Computed values

Zn5Pt6Zr (space group Cmmm, orthorhombic) by DFT (r2SCAN) => calculated VBM–CBM gap 0.00 eV
yttrium(III) bromide (space group R-3, rhombohedral) by HSE06+D3(BJ) => calculated VBM–CBM gap 5.02 eV
Rh2CrTe4 (space group C2/m, monoclinic), (110) facet, 11.3 Å thick by DFT (PBEsol) => calculated VBM–CBM gap 0.00 eV
ordered PbSe0.5Te0.5 (space group I4_1/amd, tetragonal) by DFT (r2SCAN) => calculated VBM–CBM gap 0.71 eV; vs measured: PbSe0.5Te0.5 (alloy, Fm-3m): band gap = 0.3 eV (300 K, optical gap)
Rb2ReCl6 (space group Fm-3m), (111) surface, 17.2 Å film by hybrid DFT (HSE06) (remark: not the ground state) => calculated VBM–CBM gap 2.99 eV
SrSbS2I (space group P2_1/m, monoclinic), (110) facet, 8.4 Å thick by HISS (remark: doubtful: the cells may differ in a second way, such as a distortion that only some of them made, so their differences needn't come from the stated change) => calculated VBM–CBM gap 3.23 eV
ScLaSe2 (space group R-3m, rhombohedral), (11-20) facet, 4.0 Å thick by DFT (PBEsol) => calculated VBM–CBM gap 0.00 eV
V4Cr5 (space group I4/mmm), (100) surface, 8.6 Å film by hybrid DFT (HSE06) => calculated VBM–CBM gap 0.00 eV
magnesia (space group P6_3mc, hexagonal), (11-20) facet, 6.5 Å thick by vdW-DF => calculated VBM–CBM gap 3.08 eV; vs measured: bulk MgO (rock-salt, Fm-3m): band gap = 7.8 eV (approximate)
CaAl2Si2-type Mg2BaAs2, (11-20) facet, 13.4 Å thick by DFT-LDA => calculated VBM–CBM gap 1.27 eV
Zn3Ti2Hf (space group P4/mmm, tetragonal), (101) facet, 12.0 Å thick by HSE12 => calculated VBM–CBM gap 0.00 eV
WHfS4 (space group P2_1, monoclinic), (100) facet, 11.3 Å thick by HSE03 (remark: doubtful: the gap is so narrow that the bands may be crossed or inverted) => calculated VBM–CBM gap 0.07 eV
Sn2PbSSe2 (space group I4/mmm, tetragonal), (110) facet, 14.8 Å thick by hybrid DFT (HSE06) => calculated VBM–CBM gap 0.41 eV
ZnHg4CdS6 (space group Cm, monoclinic), (010) facet, 6.1 Å thick by r2SCAN+SOC => calculated VBM–CBM gap 1.53 eV
ordered Pb5MgTe1.5Se3S1.5 (space group I4/mmm, tetragonal) by GW (G0W0 from r2SCAN) => calculated VBM–CBM gap 0.59 eV
Mn3Ga4 (space group R-3m), (0001) surface, 19.5 Å film by HISS => calculated VBM–CBM gap 0.00 eV
B2 RuV (space group Pm-3m, cubic), (110) facet, 6.3 Å thick by r2SCAN+SOC => calculated VBM–CBM gap 0.00 eV; vs measured: bulk RuV (CsCl type, Pm-3m): band gap = 0 eV (a metal, no gap)
ReCrSc2CSi2 (space group P1, triclinic) by HSEsol => calculated VBM–CBM gap 0.00 eV
Bi2MnMgS4Br2 (space group C2/m, monoclinic), (010) facet, 7.8 Å thick by hybrid DFT (HSE06) (remark: not the ground state) => calculated VBM–CBM gap 2.64 eV
Pt7Cu2 (space group P-31m) by hybrid DFT (HSE06) => calculated VBM–CBM gap 0.00 eV
iron disilicide, film with its surfaces parallel to the (110) planes, roughly 8 Å in thickness, outermost Fe sites occupied by Cr by DFT (PBEsol) (remark: doubtful) => calculated VBM–CBM gap 0.00 eV
CdSbO2Cl (space group P21/m), (010) surface, 6.0 Å film by DFT (PBEsol) => calculated VBM–CBM gap 2.67 eV
Cd3Mg3SeSTe4 (space group Cm, monoclinic) by DFT (PBEsol) => calculated VBM–CBM gap 1.12 eV
AgGdSi (space group P-62m, hexagonal), (10-10) facet, 18.1 Å thick by HSEsol => calculated VBM–CBM gap 0.00 eV